* W (space group I4/mmm, #139): PBE theoretical density 18.47 g/cm³, average nearest-neighbor distance 2.690 Å, unit cell dimension a 2.690 Å, cell parameter along the c axis 4.568 Å, mean distance d$_{avg}$ of the 12 nearest atoms from the W site 2.878 Å [experimental value: W (cubic, Im-3m): density 19.3 g/cm³]
* Ge$_{2}$N$_{2}$O (space group Cmc2$_{1}$, #36), (001) biaxial strain, ε = +0.5%: PBEsol average electron effective mass 0.32 m_0
* CoBr$_{2}$ (space group P-3m1, #164): rev-vdW-DF2 atomic volume 23.7 Å^3/atom
* MgCdSSe (space group Pmm2, #25), (001) biaxial strain, ε = -2%: PET-OMAD-S (machine-learned potential) atomic volume 25.0 Å^3/atom
* Zn$_{2}$SnGeN$_{4}$ (space group Pc, #7), (010) biaxial strain, ε = -0.5%: PBE longest Zn–X distance (X = first-shell neighbor) 2.123 Å, out-of-plane strain ε$_{⊥}$ for the (010) orientation 0.373 %
* GaAl3B2N6 (space group P3m1): LDA average electron effective mass 0.55 m_0
* Ba$_{2}$CaMoO$_{6}$ (space group I4/m, #87): vdW-DF-C09 atomic volume 14.6 Å^3/atom [experimental value: Ba2CaMoO6 (Fm-3m): volume 14.71 Å³/atom (diffraction)]
* ZnAlPS (space group R3m, #160), constrained to the ZnGaPS lattice: PBEsol average nearest-neighbor distance 2.314 Å, mean distance d$_{avg}$ of the 4 nearest atoms from the Al site 2.328 Å
* hexagonal MoTe$_{2}$: PBE calculated direct gap E$_{g}$,dir 1.014 eV [experimental value: smallest direct gap 1.06 eV (roughly, as the A exciton's energy, at an unstated temperature, by spectroscopic ellipsometry, on exfoliated multilayer flakes)]
* SrHfBi2Sb2 (space group Aem2), -1.5% biaxial strain in the (100) plane: PBEsol atomic volume 28.8 Å^3/atom
* HfO2 (space group P42/nmc), +1.5% biaxial strain in the (001) plane: PBE (remark: doubtful) wavenumber of the lowest-lying optical phonon at the Brillouin zone centre (negative if imaginary) -61.67 cm⁻¹
* Ir2NiRuAl4 (space group Cmmm): PBEsol atomic volume 12.9 Å^3/atom
* GaAl$_{2}$P$_{2}$As (space group Imm2, #44), [001]–[100] shear strain: +1.5%: PBE wavenumber of the lowest-lying optical phonon at the Brillouin zone centre (negative if imaginary) 100.2 cm⁻¹
* HfZrMo$_{4}$N$_{6}$ (space group R3, #146): PET-OMat-S (machine-learned potential) formation energy -0.79 eV/atom
* w-BN (space group P6$_{3}$mc, #186), (0001) biaxial strain, ε = -0.75%: PBE hole eff. mass (directional harmonic avg.) 0.692 m_0, strain energy per atom 2.303 meV/atom, average in-plane stress (tensile positive) -8.123 GPa
* MgZnGe2O6 (space group R3): HSE06@PBE calculated band gap E$_{g}$ 4.87 eV